Simulation summary

epsilon-iron monosilicide in P2₁3, #198 by HSE06 => volume 10.5 Å³ per atom
Hg3Zn5S5Se3 in P3m1, +0.5% biaxial strain in the (0001) plane by MACE-MPA-0 (machine-learned potential) => volume 24.0 Å³ per atom
rhombohedral Co₂Ag₂Cu in R3m, #160 by r2SCAN => volume 13.9 Å³ per atom
rhombohedral Na₂InBiI₆ in R3, #146, -0.5% biaxial strain in the (0001) plane by CHGNet 0.3.0 (machine-learned potential) => volume 43.6 Å³ per atom
cubic SrVO₃ in Pm3̄m, #221 by AM05+U => volume 11.5 Å³ per atom [lab value: volume 11.35 Å³/atom (diffraction)]
zinc blende Si₀.₅Sn₀.₅ by LDA => volume 26.4 Å³ per atom
rhombohedral Ti₃MoC₄ in R3̄m, #166 by HSE03 => volume 10.0 Å³ per atom
trigonal ordered Mg₀.₂Hg₀.₈S in P3m1, #156, P3m1 order with 20% unlike pairs by SevenNet-0+D3(BJ) (machine-learned potential) => volume 25.3 Å³ per atom
rhombohedral CuGaSi₂O₆ in R3, #146, at 20 GPa by PET-OMat-S (machine-learned potential) => volume 8.5 Å³ per atom
orthorhombic RhNiPt₂Al₄ in Imm2, #44, -2.4% uniaxial strain along [010] by MACE-MPA-0 (machine-learned potential) (remark: doubtful: it relaxed to a cell whose proportions differ from the given one's by over 8%) => volume 13.7 Å³ per atom
rhombohedral AgYIn₂I₆ in R3, #146 by PBEsol => volume 38.4 Å³ per atom
orthorhombic La₂NiSn in Pnma, #62 by HSE12 => volume 28.1 Å³ per atom
cubic KVBr₆ in F4̄3m, #216 by rSCAN => volume 33.7 Å³ per atom
trigonal ordered Sr₀.₅Ca₀.₅AgAs₀.₅P₀.₅ in P3̄m1, #164, +1.5% biaxial strain in the (0001) plane by SevenNet-0 (machine-learned potential) => volume 23.6 Å³ per atom
C20H8S2 in P21/c, at 4.5 GPa by PET-OMAD-S+D3(BJ) (machine-learned potential) => volume 8.5 Å³ per atom [lab value: C20H8S2 (P21/c) at ambient pressure: volume 10.75 Å³/atom (173 K, diffraction)]
tetragonal Hf₂Ge in I4/mcm, #140, +0.8% biaxial strain in the (110) plane by r2SCAN => volume 19.4 Å³ per atom
hexagonal PbAt₂ in P6₃mc, #186 by rev-vdW-DF2 => volume 44.7 Å³ per atom
triclinic CH₈N₄O₄Te in P1̄, #2, +1% biaxial strain in the (100) plane by SevenNet-0+D3(BJ) (machine-learned potential) => volume 9.6 Å³ per atom
monoclinic C₁₃H₁₀N₄O₅ in C2, #5, at 2 GPa by r²SCAN+D3(BJ) => volume 8.7 Å³ per atom [lab value: C13H10N4O5 (C2) at ambient pressure: volume 9.89 Å³/atom (120 K, diffraction)]
orthorhombic MgCoGaO₄ in Imma, #74 by MACE-MPA-0 (machine-learned potential) => volume 10.1 Å³ per atom
triclinic C₂₂H₂₄Se₄ in P1̄, #2 by rVV10 (remark: doubtful: the cell isn't fully relaxed) => volume 10.4 Å³ per atom
brownmillerite Sr₂Fe₂O₅ in Pbcm, #57, -0.8% uniaxial strain along [010] by SevenNet-0 (machine-learned potential) => volume 14.1 Å³ per atom [lab value: unstrained Sr2Fe2O5 (Ima2): volume 13.57 Å³/atom (diffraction)]
hexagonal ordered InTe₀.₅Se₀.₅ in P6̄m2, #187, P-6m2 order with 33% unlike pairs by HSE06+D3 => volume 33.1 Å³ per atom
orthorhombic Ba₂HgAs₂ in Cmc2₁, #36 by r2SCAN => volume 32.9 Å³ per atom
orthorhombic C₃H₅N₃O₈ in Cmc2₁, #36, at 2 GPa by r²SCAN+D3(BJ) => volume 9.1 Å³ per atom [lab value: C3H5N3O8 (Cmc21) at ambient pressure: volume 10.48 Å³/atom (293 K, diffraction)]
monoclinic ordered In₀.₅Al₀.₅As₀.₅Sb₀.₅ in P2₁/m, #11 by PET-OMat-S (machine-learned potential) => volume 24.9 Å³ per atom
rhombohedral ordered Hg₀.₅Zn₀.₅O in R3̄m, #166, -1.6% biaxial strain in the (10-10) plane by r2SCAN (remark: doubtful: a label or description may not fit the structure that was computed) => volume 13.1 Å³ per atom
Co2NiIn3 in P4/mmm by r2SCAN (remark: doubtful) => volume 15.1 Å³ per atom
hexagonal MgYAu₂ in P6₃/mmc, #194 by r2SCAN => volume 21.1 Å³ per atom
monoclinic Mg₂CrTaN₄ in P2/m, #10 by r2SCAN => volume 10.0 Å³ per atom
orthorhombic BaAu₂Bi₄ in Cmmm, #65 by rev-vdW-DF2 => volume 29.8 Å³ per atom
rhombohedral CoNiS₃ in R3̄, #148 by r2SCAN => volume 14.3 Å³ per atom